Computed values

compound, space group, system, method, remark, result, experimental value
Ca2BN2Br, "R-3m, rhombohedral", -, PET-OMAD-S (machine-learned potential), -, atomic volume 18.1 Å^3/atom, -
Mo2Mn3Si, "R-3m, rhombohedral", fixed Nb2Mn3Si cell, SevenNet-l3i5 (machine-learned potential), without LO-TO splitting, highest phonon wavenumber at q = 0 (without LO–TO splitting) 444 cm^-1, -
LaBiO2Te, "I4mm, tetragonal", -, PET-OMat-S (machine-learned potential), -, frequency of the lowest Γ-point optical mode (negative values denote imaginary frequencies) 32.70 cm^-1, -
GaB3N2P2, "Imm2, orthorhombic", -, PET-OMat-S (machine-learned potential), doubtful: it includes the strain energy of another functional's geometry, formation energy from the elements -0.08 eV per atom, -
L12 Ni3Fe, "Pm-3m, cubic", -, r2SCAN, -, cell parameter a 3.514 Å; theoretical density 8.876 g cm⁻³; ⟨d_NN⟩ 2.485 Å, a = 3.545 Å (diffraction)
TaV2S6, "R-3, rhombohedral", -, r²SCAN+rVV10, -, magnetic moment 0.33 μB/atom, -
Sc2RuIn, P4/mmm, at 1 GPa, HSE06, -, calculated VBM–CBM gap 0.00 eV, -
CaCu2In, Fm-3m, -, rSCAN, -, electronic density of states near the Fermi level (within about 0.2 eV) 0.439 states/eV per atom; mean Fermi velocity ⟨v_F⟩ 7.682 10⁵ m/s, -